Computed values

## InAl<sub>3</sub>Ga<sub>2</sub>N<sub>6</sub> (Cm, No. 8), ε<sub>biax</sub> = -1.5% in the (001) plane
DFT-HSE06 results
calculated band gap: 3.84 eV

## hexagonal-diamond germanium (P6<sub>3</sub>/mmc, No. 194), under uniaxial strain of -2% in the [1-100] direction
M06 results
calculated band gap: 0.83 eV

## ScAlN2 (P-4m2), at 4 GPa
DFT-r2SCAN results
calculated band gap: 2.47 eV

## BaHfN<sub>2</sub> (I-42d, No. 122)
DFT-HSE06 results
calculated band gap: 3.14 eV
lab value: BaHfN2 (P4/nmm): band gap = 2.17 eV (polycrystal, optical absorption edge)

## Au<sub>5</sub>Ag (P-62m, No. 189)
HSEsol results
calculated band gap: 0.00 eV

## RbLiGeF<sub>6</sub> (P312, No. 149)
DFT-HSE06 results
calculated band gap: 8.71 eV

## HfVB<sub>4</sub> (Pmma, No. 51), superlattice with a 2 + 2 repeat
TPSS results
calculated band gap: 0.00 eV

## Pb3Ge3S2Se2Te2 (Cm)
GW (G0W0 from r²SCAN) results
calculated band gap: 0.94 eV

## ScRuNiGa (F-43m), on the lattice of ScRuNiAl
DFT-PBEsol results
calculated band gap: 0.00 eV

## AuBiOTe (Cmme, No. 67), at p = 4.5 GPa
DFT-HSE06 results
calculated band gap: 0.43 eV

## CuPt4 (I4/m), +1.6% biaxial strain in the (001) plane, other dimensions held
DFT-HSE06 results
calculated band gap: 0.00 eV

## Hf<sub>6</sub>Mn<sub>3</sub>NiIr<sub>2</sub> (Immm, No. 71)
DFT-PBEsol results
calculated band gap: 0.00 eV

## SrMg<sub>2</sub>SbBi (P3m1, No. 156)
DD-RSH-CAM results
calculated band gap: 1.43 eV

## orthorhombic perovskite MgTiO3 (Pnma)
r²SCAN0+SOC results
calculated band gap: 5.13 eV
lab value: MgTiO3 (R-3): band gap = 3.7 eV (298 K)

## Bi<sub>3</sub>S<sub>3</sub>O<sub>2</sub> (I4/mmm, No. 139), under uniaxial strain of +3% in the [100] direction
r²SCAN+D3(BJ) results
calculated band gap: 0.22 eV

## CuHg2GaTe3S (Cm), +1.2% biaxial strain in the (001) plane
DFT (LDA) results
calculated band gap: 0.00 eV

## BaPtBiO<sub>6</sub> (P312, No. 149), under uniaxial strain of -0.5% in the [11-20] direction
v2-sregTM results
calculated band gap: 0.00 eV

## NaZnP (P6<sub>3</sub>/mmc, No. 194)
DFT-HSE06 results
calculated band gap: 2.00 eV

## CuGaSTe (I212121)
MS-PBEl results
calculated band gap: 0.43 eV

## EuB2 (I4/mmm), on the lattice of EuC2
HSE12s results
calculated band gap: 0.00 eV

## Li2CdSiS2Te2 (Fmm2)
HISS results
calculated band gap: 1.95 eV

## Al<sub>3</sub>GaN<sub>2</sub>AsP (Cm, No. 8)
DFT (LDA) results
calculated band gap: 0.00 eV

## Hf<sub>3</sub>TiRh<sub>4</sub>Bi<sub>4</sub> (P-43m, No. 215)
DFT (LDA) results
calculated band gap: 0.45 eV

## iodine trichloride (ICl<sub>3</sub>) (P-1, No. 2), at p = 2 GPa
HSE06+D3 results
calculated band gap: 2.67 eV

## TaAu<sub>5</sub> (C2/m, No. 12), at p = 3 GPa
DFT-HSE06 results
calculated band gap: 0.00 eV

## MgAt<sub>2</sub> (P4<sub>2</sub>/nmc, No. 137)
HSE06+D3 results
calculated band gap: 3.07 eV

## ScIn<sub>2</sub>AlN<sub>4</sub> (Cmmm, No. 65), under uniaxial strain of -3% in the [001] direction
DFT-HSE06 results
calculated band gap: 2.20 eV

## Cd<sub>2</sub>AgAlTe<sub>4</sub> (I-42m, No. 121)
DFT-HSE06 results
calculated band gap: 1.76 eV

## Zr<sub>4</sub>N<sub>2</sub>SbS (P-6m2, No. 187)
DFT-HSE06 results
calculated band gap: 0.00 eV

## ScMoV4 (F-43m), on the lattice of ScMoCr4
DFT-HSE06 results
calculated band gap: 0.00 eV

## Ni<sub>4</sub>CuAgAl<sub>2</sub> (Cmmm, No. 65)
HISS results
calculated band gap: 0.00 eV

## Li3TaSe4 (P-43m)
DFT (LDA) results
calculated band gap: 2.58 eV